Computed values

crystal & space group & system & measured & method & result \\
\hline
AgGaSi3H2Br3 & P-1 & - & - & r²SCAN & energy separation between the highest and second-highest valence bands at the VBM k-point 0.02 eV; minimum energy spacing between the highest and second-highest valence bands near the band edge 0.01 eV; splitting between the spin-up and spin-down valence band maxima 0.00 eV \\
KTi₂₀O₈N₁₆ & P3̄m1 & - & - & r²SCAN & net magnetic moment μ 0.00 Bohr magnetons per atom \\
GeW₂O₆ & P4₂/mnm & - & - & r²SCAN & theoretical bandgap 0.00 eV \\
TlIn(BO₃)₂ & R32 & - & - & r²SCAN & E_f -2.00 eV per atom \\
Fe₃N (triiron nitride) & C222₁ & - & Fe3N (ε, P6322): shear modulus = 78 GPa, Young's modulus = 203 GPa & r²SCAN & shear elastic modulus 76 GPa; elastic modulus 198 GPa \\
Mg₂Al₂S₅ (magnesium aluminum sulfide) & P3̄m1 & - & - & r2SCAN+rVV10 & energy barrier for interlayer sliding 1.56 meV Å⁻²; barrier height for layer gliding (at the higher-barrier gap where there are two) 1.56 meV Å⁻² \\
ScTaC2 & P63/mmc & - & - & r²SCAN & theoretical density 8.88 g/cm3; energy above the lowest-energy combination of other phases 149 meV atom⁻¹; cohesive energy (E_coh) 7.48 eV per atom; Fermi-level density of states 0.15 per eV per atom \\
ZnBeSe₂ (zinc beryllium selenide) & Pmc2₁ & - & - & HSEsol & theoretical bandgap 3.29 eV \\
Cu3Au-type ScPt₃ & - & - & - & r²SCAN & shear elastic modulus 98 GPa; elastic modulus 255 GPa \\
KNaLa₂V₂O₈ & P2₁/m & - & - & HSE06 & theoretical direct gap Eg^dir 3.08 eV \\
KMo2O4F5 & Pmn21 & - & - & HSE06+D3 & E_f -2.37 eV per atom \\
TiO2 & Cmce & (001) surface & TiO2 (P42/mnm): ionisation energy = 7.57 eV (single crystal, (001) face, UPS work function plus XPS valence-band edge); TiO2 (phase not stated): electron affinity = 4.2 eV (approximate, solar cell photoanode) & r²SCAN & E_vac − E_VBM (semilocal DFT) 7.29 eV; electron affinity χ from a semilocal functional 4.79 eV \\
Ca₂NiSi₃ (calcium nickel silicide) & Pmmn & (001) slab, NSP calculation & - & r²SCAN & surface formation energy 0.53 J/m² \\
Sm-Er-Pt-Pb compound Sm₃Er₂Pt₂Pb & I4̄2m & - & - & r²SCAN & bulk modulus K 65 GPa \\
CaO2 & I4/mcm & - & - & r2SCAN+rVV10 for the defects, against the other code's G0W0 band edges & p-type pinning energy E_pin(p) − E_VBM(G₀W₀) -0.52 eV; n-type doping limit below the G0W0 CBM 4.00 eV \\
Ni6Cu3GaSi2 & P-3m1 & - & - & r²SCAN & mean atomic volume 10.9 Å^3/atom \\